crystal, space group, case, method, remark, result, experiment
I6RbScTl2, "R3, No. 146", "neutral Rb on the Tl site (site 1 of 2), 30-atom cell", HSE06, -, computed width of the largest electronic gap close to EF 3.293 eV; computed E_LUMO − E_HOMO 3.293 eV, -
zinc-blende BP, F-43m, -, LDA, -, computed width of the largest electronic gap close to EF 1.229 eV; computed E_LUMO − E_HOMO 1.229 eV, band gap 2.0 eV (300 K)
Cd3Hg2ZnTe6, P1, "neutral Zn-on-Cd antisite (site 2 of 3), 36-atom cell", MN12-SX, -, computed width of the largest electronic gap close to EF 1.064 eV; computed E_LUMO − E_HOMO 1.064 eV, -
CrMg5O18Si6, "Imm2, No. 44", close pair, HSEsol, -, computed width of the largest electronic gap close to EF 3.617 eV; computed E_LUMO − E_HOMO 3.617 eV; total magnetization of the cell 8 Bohr magnetons; largest on-site spin moment 3.315 Bohr magnetons, -
Br4Cs5H, "Fmmm, No. 69", "Se-for-Br substitution (site 2 of 2), 1 in 12", DD-r²SCANH, "doubtful: the cells may differ in a second way, such as a distortion that only some of them made, so their differences needn't come from the stated change", computed width of the largest electronic gap close to EF 2.395 eV, -
K2Na2SSe, "P4mm, No. 99", -, r²SCAN, -, computed width of the largest electronic gap close to EF 2.839 eV; computed E_LUMO − E_HOMO 2.839 eV, -
GeSi15, "Amm2, No. 38", -, PBE0@PBE, -, computed width of the largest electronic gap close to EF 1.700 eV; computed E_LUMO − E_HOMO 1.700 eV, -
InN7Sc4Y2, "C2/m, No. 12", "neutral vacancy on the Y sublattice, 42-atom cell", HSE06, -, computed width of the largest electronic gap close to EF 1.974 eV; computed E_LUMO − E_HOMO 0.000 eV, -
davemaoite (calcium metasilicate), "Pm-3m, No. 221", "Sr-for-Ca substitution, 7.14% Sr", DD-RSH-CAM, -, computed width of the largest electronic gap close to EF 7.556 eV; computed E_LUMO − E_HOMO 7.556 eV, -
Be4SeTe3, P-4m2, "P substituting for Te (site 1 of 2), 1 in 24", r²SCAN, -, computed width of the largest electronic gap close to EF 2.231 eV; computed E_LUMO − E_HOMO 0.000 eV, -
F5LaZn, "C2/c, No. 15", "neutral vacancy on the Zn sublattice, 28-atom cell", DD-r²SCANH, -, computed width of the largest electronic gap close to EF 7.045 eV; computed E_LUMO − E_HOMO 4.281 eV; total magnetization of the cell 2 Bohr magnetons; largest on-site spin moment 0.326 Bohr magnetons, -
GeO8SrV2, "P-3, No. 147", "neutral vacancy on the O sublattice (1-fold site), 36-atom cell", MS1, -, computed width of the largest electronic gap close to EF 1.708 eV; computed E_LUMO − E_HOMO 0.000 eV, -
reidite (ZrSiO4), I41/a, "Cu substituting for Zr, 1 in 8", r²SCAN+rVV10, -, computed width of the largest electronic gap close to EF 3.577 eV; computed E_LUMO − E_HOMO 0.029 eV, undoped ZrSiO4 (amorphous): band gap 6.0 eV
Rb2NaCrF6, Fm-3m, "Sr substituting for Rb, 1 in 6", r²SCAN0, -, computed width of the largest electronic gap close to EF 3.892 eV; computed E_LUMO − E_HOMO 0.000 eV; total magnetization of the cell 10 Bohr magnetons; largest on-site spin moment 3.009 Bohr magnetons, -
delafossite cuprous aluminate, "R-3m, No. 166", "Ni-for-Al substitution, 1 in 7", r²SCAN+rVV10, -, computed width of the largest electronic gap close to EF 2.146 eV; computed E_LUMO − E_HOMO 0.000 eV, -
CsCuNaP, "P21/m, No. 11", -, r²SCANh, -, computed width of the largest electronic gap close to EF 1.302 eV; computed E_LUMO − E_HOMO 1.302 eV, -
orthorhombic silicon diselenide, -, "Sb-for-Si substitution, 1 in 16", B3LYP, doubtful, computed width of the largest electronic gap close to EF 1.323 eV, undoped SiSe2 (phase not stated): band gap 2.4 eV
CdSSeZn, "P-4m2, No. 115", "P-for-S substitution, 1 in 8", HSE06, -, computed width of the largest electronic gap close to EF 1.818 eV; computed E_LUMO − E_HOMO 0.000 eV, "Cd0.5Zn0.5S0.5Se0.5 (wurtzite, P63mc): band gap 2.45 eV (film, 300 K, optical transmission)"
Cd8Se3Te5, "P3m1, No. 156", "I-for-Te substitution (site 1 of 5), 20% I", MGGAC, -, computed width of the largest electronic gap close to EF 0.956 eV; computed E_LUMO − E_HOMO 0.000 eV, -
NbPO5 (niobium oxide phosphate), "P4/nmm, No. 129", -, HSE06, -, computed width of the largest electronic gap close to EF 4.887 eV; computed E_LUMO − E_HOMO 4.887 eV, -
Mg4O8SiSn, "C2/m, No. 12", "neutral O interstitial, 28-atom cell", HSE06, -, computed width of the largest electronic gap close to EF 4.077 eV; computed E_LUMO − E_HOMO 4.077 eV, -
Cu2ZnSnS4 (copper zinc tin sulfide), "Pmn21, No. 31", -, HISS, -, computed width of the largest electronic gap close to EF 1.989 eV; computed E_LUMO − E_HOMO 1.989 eV, -
Al3Ga2P5, "C2, No. 5", -, HSE06, -, computed width of the largest electronic gap close to EF 2.296 eV; computed E_LUMO − E_HOMO 2.296 eV, -
AlAsIn4P4, "Imm2, No. 44", "Cd-for-In substitution (site 3 of 4), 1 in 12", HLE16, -, computed width of the largest electronic gap close to EF 1.259 eV; computed E_LUMO − E_HOMO 0.000 eV, -